First-principles data

Ca2PtAuN (#123) | DFT-PBEsol (remark: doubtful) | resistivity at 300 K: 12.3 μΩ cm
CoAlSi (P21/m), at 6 GPa | hybrid DFT (HSE06) (remark: without LO-TO splitting) | highest zone-center phonon frequency: 488 cm⁻¹
TaTe4 (P4/mcc), -0.8% uniaxial strain along [001] | HISS+SOC | calculated band gap: 0.00 eV [experimental value: unstrained TaTe4 (P4/mcc): band gap = 0 eV (metallic, no gap)]
Sc2S (P-3m1) | MS-PBEl | volume: 21.3 Å³ per atom
Ni2NbPO7 (#8) | MACE-MPA-0 (machine-learned potential) (remark: not the ground state) | shear modulus (Hill average): 48.69 GPa | Young's modulus (Hill average): 128.7 GPa | Poisson's ratio (Hill average): 0.321 | longitudinal speed of sound in a polycrystal: 6.535 km/s | transverse speed of sound in a polycrystal: 3.354 km/s | elastic Debye temperature: 484.2 K
LaCoP (#109), biaxially strained by +1.6% in the (001) plane | PET-OMat-S (machine-learned potential) | volume: 19.2 Å³ per atom
TiIr3 (#221), fixed TiNi3 cell | SevenNet-0 (machine-learned potential) | lowest optical phonon at the zone centre (negative if imaginary): 115.2 cm⁻¹
In2PdNi (#123) | vdW-DF2 | density of states within about 0.2 eV of the Fermi level: 0.545 states/eV per atom | mean Fermi velocity: 6.375 10⁵ m/s | shear modulus (Hill average): 15.39 GPa | Young's modulus (Hill average): 43.11 GPa | elastic constant C11: 95.83 GPa | elastic constant C12: 54.14 GPa
BaPdH6 (#166), fixed SrPdH6 cell | hybrid DFT (HSE06) | calculated band gap: 2.78 eV
Lu10CuAu (#139) | DFT (r2SCAN) | lattice constant a: 4.826 Å | lattice constant c: 27.36 Å | density: 10.48 g/cm³ | mean distance to the nearest neighbour: 3.191 Å | shortest distance from Au to its first shell of neighbours: 2.970 Å | longest distance from Au to its first shell of neighbours: 2.970 Å
Nb2WAl3 (#166) | SevenNet-l3i5 (machine-learned potential) | bulk modulus: 171 GPa
Ti4PtZn (#65) | PET-OMAD-S (machine-learned potential) | lowest optical phonon at the zone centre (negative if imaginary): 64.82 cm⁻¹
PtB (P-3m1) | DFT (r2SCAN) | volume: 11.6 Å³ per atom [experimental value: PtB (P63/mmc): volume = 9.91 Å³/atom (diffraction)]
MgRh6Si4 (P-6m2) | SOGGA | volume: 13.8 Å³ per atom
Sc3Se2S (#71), +2% strain applied along the [001] axis | hybrid DFT (HSE06) | density of states within about 0.2 eV of the Fermi level: 0.412 states/eV per atom | energy relative to the unstrained cell: 2.303 meV/atom | uniaxial stress, positive in tension: 1.886 GPa
B7N4P3 (#119), at 3 gigapascals | DFT (r2SCAN) | volume: 8.1 Å³ per atom
ordered In0.75Al0.25P (#160), fixed In3AlAs4 cell | PET-MAD-S 1.6 (machine-learned potential) | lowest optical phonon at the zone centre (negative if imaginary): 49.65 cm⁻¹
AgGeBi (#156) | DFT (LDA) | calculated band gap: 0.00 eV
TiMo4Al3 (I4/mmm), on the lattice of TiCu4Al3 | DFT (LDA) | density of states within about 0.2 eV of the Fermi level: 1.047 states/eV per atom
ordered Ga0.5Al0.5BP2 (#6) | PET-OMat-S (machine-learned potential) | formation energy: -0.19 eV per atom
HfPdCoSi2 (#119) | PET-OMat-S (machine-learned potential) | formation energy: -0.68 eV per atom
ordered In0.4Ga0.4Al0.2N (#44) | DFT (LDA) | mean electron effective mass: 0.12 electron masses
Ag2ZnGeTe4 (I-4) | vdW-DF-cx | formation energy: 0.00 eV per atom
ZrCu2Ni2Ga (Imm2), -0.5% biaxial strain in the (001) plane | DFT (r2SCAN) | lattice constant a: 4.727 Å | lattice constant b: 4.880 Å | lattice constant c: 6.835 Å | density: 8.538 g/cm³ | mean distance to the nearest neighbour: 2.517 Å | shortest distance from Ga to its first shell of neighbours: 2.778 Å